Within r2SCAN meta-GGA, Na2TaNbO6 (R3) is found to have a calculated band gap of 3.14 eV. Measurements on O2 Sn1 (P42/mnm) at ambient pressure find a band gap of 3.64 eV. Within GW (G0W0@PBE), O2 Sn1 (P3121) (external pressure of 5 GPa) is found to have a calculated band gap of 2.51 eV. Within SCAN, Ga1 O3 Sc1 (P3m1) is found to have a calculated band gap of 3.26 eV. Within HSE06@PBE, CdZnGa4O8 (F-43m) (-1.2% biaxial strain in the (110) plane) is found to have a calculated band gap of 3.62 eV. Ba1 Hf2 O6 Pb1 (P4/mmm) (-3% (001) biaxial strain) was studied in PBE0@PBE, where its calculated band gap equals 5.45 eV. Within r²SCAN+D4, As2 Ga1 In4 N3 (R3m) (external pressure of 20 GPa) is found to have a calculated band gap of 0.00 eV. Fe2IrAl (P4/mmm) was studied in GGA-PBEsol, where its calculated band gap equals 0.00 eV. In1 Sb3 Te6 (Cm) (strained +5.4% in shear between [001] and [010]) was studied in PBEsol+D3(BJ) (remark: doubtful: the gap is so narrow that the bands may be crossed or inverted), where its calculated band gap equals 0.14 eV. Y6ScGaN8 (P2/m) was studied in GGA-PBE, where its calculated band gap equals 0.32 eV. A 2D sheet of Ga1 I3 was studied in GGA-PBEsol, where its calculated band gap equals 1.39 eV. As1 Mo1 P1 Rb2 (Immm) was studied in WC, where its calculated band gap equals 0.00 eV. As measured, Cd5 O6 Zn1 (alloy, Fm-3m) has an optical gap of 2.88 eV (film, optical absorption). Within HSE03, Cd5 O6 Zn1 (P-3m1) (+4.5% (0001) biaxial strain) (remark: doubtful: the step to a band edge, which was taken from another method's bands, may not hold here) is found to have a calculated band gap of 0.64 eV. SnSc2S2Te2 (I-4m2) was studied in DFT-LDA (remark: doubtful: the gap is so narrow that the bands may be crossed or inverted), where its calculated band gap equals 0.10 eV. Within HSE06 hybrid DFT, Cu2NiSe3 (P-6m2) (at 1.5 GPa) is found to have a calculated band gap of 0.00 eV. Mo1 O6 W1 (I4/mmm) (external pressure of 7.5 GPa) was studied in GLLB-SC, where its calculated band gap equals 1.63 eV. Within HSE06@PBE, Cd2 Mg2 Se1 Te3 (Fmm2) (+1.6% (001) biaxial strain) is found to have a calculated band gap of 2.11 eV. F4 Na1 Y1 (R-3m) (+0.5% strain applied along the [0001] axis) was studied in GW (G0W0@PBE), where its calculated band gap equals 10.15 eV. Na4 O3 Sn1 (Cc) (-0.8% (100) biaxial strain) was studied in PBE0@PBE, where its calculated band gap equals 3.40 eV. Within GFN1-xTB (tight binding), Si5Ge3 (P-43m) (at 2 GPa) is found to have a calculated band gap of 0.20 eV. Within AM05, Br1 Cs3 I2 (C2/m) is found to have a calculated band gap of 3.78 eV. TiSi2O6 (C222) was studied in WC, where its calculated band gap equals 4.23 eV. Within revPBE, Cu3 Mg1 O4 (Amm2) is found to have a calculated band gap of 0.00 eV. Ba2 Cl2 N2 Si1 (C2/m) (external pressure of 2 GPa) was studied in HSE06 hybrid DFT, where its calculated band gap equals 3.96 eV. As1 In2 P1 (Pmn21) was studied in AM05 (remark: doubtful: the gap is so narrow that the bands may be crossed or inverted), where its calculated band gap equals 0.04 eV.